[DFT-HSE06] rhombohedral NdOF (R-3m) (remark: 4f levels left out): computed band gap = 6.03 eV
[DFT-HSE06] Y2CSe (R-3m): computed band gap = 0.30 eV
[DFT-HSE06] spinel ZnGa2O4 (Fd-3m): computed band gap = 4.46 eV
[GW (G0W0@r²SCAN)] orthorhombic MgTe2O5 (Pbcn), start: r²SCAN: computed band gap = 4.14 eV
[r²SCANh] tetragonal AgIn3Sb2Te2 (P-4m2): computed band gap = 0.53 eV
[DFT-HSE06] rhombohedral Ag6TcF12 (R-3): computed band gap = 0.00 eV
[DFT-HSE06] monoclinic LaY3Sc4O12 (Pm): computed band gap = 6.19 eV
[DFT-HSE06] monoclinic Ag2TiO3 (C2/c): computed band gap = 2.54 eV
[DFT-HSE06] monoclinic YCu2ScTe4 (P2/m): computed band gap = 0.82 eV
[DFT-HSE06] MgZn2Se3 (Cc): computed band gap = 2.84 eV
[DFT-PBEsol] TiMo (Cmmm): computed band gap = 0.00 eV
[r²SCAN+U] monoclinic CaCrF5 (C2/c): computed band gap = 3.37 eV
[DFT-HSE06] hexagonal Mg2Ge3O8 (P63mc): computed band gap = 4.84 eV
[DFT-HSE06] rhombohedral Zn3Al2S6 (R3): computed band gap = 3.85 eV
[GW (G0W0@r²SCAN)] SrSn3S4 (Pm), start: r²SCAN: computed band gap = 1.43 eV
[DFT-HSE06] triclinic ordered Hf0.25Zr0.75O2 (P-1): computed band gap = 5.29 eV
[r²SCAN+rVV10] monoclinic Bi4P3S (Pm): computed band gap = 0.00 eV
[HSE06 with spin-orbit coupling] Ga2Te5 (I4/m): computed band gap = 1.44 eV; vs experimental value: Ga2Te5 (I4/m): smallest direct gap 1.36 eV (film, optical absorption corrected for scattering)
[r²SCANh] Bi4O7 (P-1): computed band gap = 2.29 eV; vs experimental value: band gap 1.82 eV (powder, UV-vis diffuse reflectance)
[DFT-HSE06] orthorhombic RuSi2 (Cmce): computed band gap = 1.12 eV
[r²SCAN+rVV10] tetragonal MgTe3O8 (P42/m): computed band gap = 2.93 eV
[DFT-HSE06] Rb2InAlF6 (Fm-3m): computed band gap = 5.23 eV
[DD-r²SCANH with spin-orbit coupling] orthorhombic Ba4Ti3O10 (Fmm2): computed band gap = 4.45 eV
[r²SCAN+U] Cu11V6O26 (P-1): computed band gap = 1.84 eV; vs experimental value: Cu11V6O26 (P-1): band gap 1.83 eV (film, spectroscopic ellipsometry)
[HSEsol] MgHgSe2 (I-42d): computed band gap = 1.62 eV
[DFT-r2SCAN] MgGaF5 (C2/c): computed band gap = 6.55 eV
[DD-r²SCANH with spin-orbit coupling] cubic Hg3Te2Br2 (I213): computed band gap = 2.72 eV; vs experimental value: band gap 2.5 eV
[DFT-HSE06] Bi3SbO7 (P-1): computed band gap = 3.65 eV; vs experimental value: band gap 2.71 eV (powder, UV-vis diffuse reflectance)
[DFT-HSE06] tetragonal Ag2MgSiSe4 (I-4): computed band gap = 2.16 eV
[DFT-HSE06] trigonal NiSnBr6 (P-31c): computed band gap = 2.93 eV
[G0W0 with spin-orbit coupling] tetragonal ordered ZnSe0.2S0.8 (I-4m2): computed band gap = 3.36 eV
[DFT-HSE06] monoclinic Al2Te3 (Cc): computed band gap = 2.14 eV; vs experimental value: Al2Te3 (phase not stated): band gap 2.5 eV